formula  symmetry  theory  remark  result  expt.
ZnCoGeO4  #91  HSE  -  high-frequency dielectric constant ε∞ 3.82; optical index n 1.95; double refraction 0.002; below-gap reflectance 0.104; electronic polarizability 8.40 Å³ per formula unit  -
YCuO3  #57  HSE  -  high-frequency dielectric constant ε∞ 5.23; optical index n 2.29; double refraction 0.562; below-gap reflectance 0.153; electronic polarizability 8.43 Å³ per formula unit  -
K3NaFeCl6  C2/c  HSE  -  high-frequency dielectric constant ε∞ 2.57; optical index n 1.60; double refraction 0.005; below-gap reflectance 0.054; electronic polarizability 22.9 Å³ per formula unit  K3NaFeCl6 (rinneite, R-3c): refractive index = 1.589 (at 589 nm), size of the birefringence = 0.001 (single crystal, at 589 nm)
AgGaTeSe  Cc  HSE  -  high-frequency dielectric constant ε∞ 7.96; optical index n 2.82; double refraction 0.034; below-gap reflectance 0.227; electronic polarizability 18.2 Å³ per formula unit  -
SrNiSi2O6  #15  r²SCAN+U and HSE06  -  high-frequency dielectric constant ε∞ 3.05; ionic dielectric constant 6.65; optical index n 1.75; double refraction 0.041; below-gap reflectance 0.074; electronic polarizability 11.1 Å³ per formula unit  -
SnV2O6  #12  r²SCAN+U and HSE06  -  high-frequency dielectric constant ε∞ 5.69; ionic dielectric constant 18.1; optical index n 2.38; double refraction 0.391; below-gap reflectance 0.167; electronic polarizability 14.7 Å³ per formula unit  -
Nd3SbO7  Cmcm  HSE  -  high-frequency dielectric constant ε∞ 3.93; optical index n 1.98; double refraction 0.024; below-gap reflectance 0.109; electronic polarizability 18.7 Å³ per formula unit  -
Sr2MoO5  #1  HSE  -  high-frequency dielectric constant ε∞ 3.26; optical index n 1.81; double refraction 0.067; below-gap reflectance 0.083; electronic polarizability 13.5 Å³ per formula unit  -
scheelite-type scandium orthovanadate  -  HSE  -  high-frequency dielectric constant ε∞ 5.04; optical index n 2.25; double refraction 0.142; below-gap reflectance 0.147; electronic polarizability 8.56 Å³ per formula unit  -
monoclinic LiYO2  -  HSE  -  high-frequency dielectric constant ε∞ 3.29; optical index n 1.82; double refraction 0.025; below-gap reflectance 0.084; electronic polarizability 5.36 Å³ per formula unit  -
MgInCrS4  Imma  HSE  -  high-frequency dielectric constant ε∞ 6.01; optical index n 2.45; double refraction 0.116; below-gap reflectance 0.177; electronic polarizability 21.6 Å³ per formula unit  -
Ca2MnO3  P-3m1  r²SCAN+U and HSE06  -  high-frequency dielectric constant ε∞ 3.68; ionic dielectric constant 13.6; optical index n 1.92; double refraction 0.019; below-gap reflectance 0.099; electronic polarizability 8.62 Å³ per formula unit  -
Sr6Sb2AsP  #14  r²SCAN and r²SCAN+rVV10  -  high-frequency dielectric constant ε∞ 7.19; ionic dielectric constant 10.9; optical index n 2.68; double refraction 0.064; below-gap reflectance 0.209; electronic polarizability 59.1 Å³ per formula unit  -
TaIrGe  #216  r²SCAN  -  high-frequency dielectric constant ε∞ 16.5; ionic dielectric constant 7.52; optical index n 4.06; double refraction 0.000; below-gap reflectance 0.366; electronic polarizability 10.7 Å³ per formula unit  -
Mn2GeTe2F2  P-4m2  HSE  -  high-frequency dielectric constant ε∞ 10.3; optical index n 3.21; double refraction 0.617; below-gap reflectance 0.275; electronic polarizability 25.6 Å³ per formula unit  -
Na6MnS4  #186  r²SCAN and HSE06  -  high-frequency dielectric constant ε∞ 3.55; ionic dielectric constant 4.31; optical index n 1.88; double refraction 0.018; below-gap reflectance 0.094; electronic polarizability 26.3 Å³ per formula unit  -
LiH2AsO4 (lithium dihydrogen arsenate)  #33  HSE  -  high-frequency dielectric constant ε∞ 2.34; optical index n 1.53; double refraction 0.028; below-gap reflectance 0.044; electronic polarizability 6.65 Å³ per formula unit  -
Sr2PtTiO6  #87  r²SCAN  has imaginary modes  high-frequency dielectric constant ε∞ 6.45; ionic dielectric constant 24.4; optical index n 2.54; double refraction 0.013; below-gap reflectance 0.189; electronic polarizability 18.6 Å³ per formula unit  -
SiTe2 (silicon ditelluride)  #122  HSE  -  high-frequency dielectric constant ε∞ 7.74; optical index n 2.78; double refraction 0.024; below-gap reflectance 0.222; electronic polarizability 16.4 Å³ per formula unit  -
hexagonal lithium iodate  -  HSE  -  high-frequency dielectric constant ε∞ 3.29; optical index n 1.81; double refraction 0.134; below-gap reflectance 0.084; electronic polarizability 6.90 Å³ per formula unit  electronic permittivity = 3.61 (in the basal plane, measured optical dielectric tensor), refractive index = 1.883 (hexagonal, at 633 nm), size of the birefringence = 0.1406 (α, single crystal, at 1060 nm)
BiInAl2S6  #15  r²SCAN  -  high-frequency dielectric constant ε∞ 6.74; ionic dielectric constant 9.46; optical index n 2.60; double refraction 0.117; below-gap reflectance 0.197; electronic polarizability 36.2 Å³ per formula unit  -
SnV2O7  #205  r²SCAN  -  high-frequency dielectric constant ε∞ 3.47; ionic dielectric constant 5.26; optical index n 1.86; double refraction 0.000; below-gap reflectance 0.091; electronic polarizability 18.2 Å³ per formula unit  -
AlPS4 (aluminium thiophosphate)  #23  HSE  -  high-frequency dielectric constant ε∞ 3.89; optical index n 1.97; double refraction 0.308; below-gap reflectance 0.107; electronic polarizability 17.2 Å³ per formula unit  -
Na3NiH5  #63  r²SCAN  -  high-frequency dielectric constant ε∞ 4.97; ionic dielectric constant 6.52; optical index n 2.23; double refraction 0.323; below-gap reflectance 0.145; electronic polarizability 13.1 Å³ per formula unit  -